Benchmark for C16H16N2O4 (P-1)

Volume
- calculated, r2SCAN+rVV10: 8.64 Å³/atom
- calculated, rVV10: 9.036 Å³/atom
- calculated, r2SCAN+D3(BJ): 8.984 Å³/atom
- experiment: 9.31 Å³/atom (296 K, diffraction)
- experiment: 9.40 Å³/atom (173 K, diffraction)